| crystal | symmetry | system | experiment | theory | remark | V/N [Å3/atom] |
|---|---|---|---|---|---|---|
| NiAs-type PtSn | P6₃/mmc | +1.6% biaxial strain in the (11-20) plane | unstrained PtSn (P63/mmc): volume 19.91 Å³/atom (diffraction) | HSEsol+SOC | - | 19.9 |
| HfIrPtAu | Pmmm | - | - | DFT-LDA | - | 15.7 |
| TiCu₂Sn | P4/mmm | - | - | r2SCAN+rVV10 | - | 15.2 |
| La₈Se₃S₉ | Pm | - | - | DFT (PBEsol) | - | 24.8 |
| PdPtBr₆ | R3̄ | - | - | HSE06 hybrid DFT | - | 25.9 |
| MnPtAg | I4mm | - | - | OFR2 | - | 15.5 |
| Ga3Al2P4Sb | R3m | - | - | GFN1-xTB (tight binding) | - | 23.1 |
| Fe₂NiSn | F4̄3m | - | - | r2SCAN+rVV10 | - | 13.3 |
| Cs₂KInI₄ | P2/m | - | - | PET-OMat-S+D3(BJ) (machine-learned potential) | - | 49.1 |
| LiBeP | P63/mmc | - | LiBeP (P4/nmm): volume 13.15 Å³/atom (diffraction) | HSE06 hybrid DFT | - | 11.4 |
| Mg₂Pb₅Se₂Te₅ | R3m | - | - | DFT (PBEsol) | - | 38.5 |
| AgCuAl2Se4 | I-42m | - | - | DFT (PBEsol) | - | 22.7 |
| Hf₂ZrAg | P4/mmm | - | - | r2SCAN meta-GGA | - | 21.1 |
| SrAu₄Ag | F4̄3m | - | - | DFT (PBEsol) | - | 19.9 |
| Sc4HfCu | P4/mmm | - | - | vdW-DF2 | - | 22.5 |
| BiN₂F₅ | Immm | - | - | r2SCAN+D3(BJ) | doubtful | 17.6 |
| SrSnF₆ | R3̄ | - | - | r2SCAN+SOC | - | 13.2 |
| CdZn₃Se₃Te | Pmm2 | +1.2% uniaxial strain along [010] | - | r2SCAN meta-GGA | - | 25.7 |
| Mg₃ZnCd | Imm2 | at 0.5 GPa | - | rMS-RPBEl | - | 21.2 |
| HPbSeBr | C2/m | - | - | DFT-LDA | - | 23.4 |
| ScIn₃Te₆ | R3 | - | - | DFT (PBEsol) | - | 31.4 |
| Cu₃NCl₂I | Pm | - | - | DFT (PBEsol) | - | 19.5 |
| MgZnCdSe₂Te | Cm | - | - | r2SCAN+rVV10 | - | 27.6 |
| SrNi2As2 | I4/mmm | +1.5% biaxial strain in the (100) plane | - | r2SCAN meta-GGA | - | 18.6 |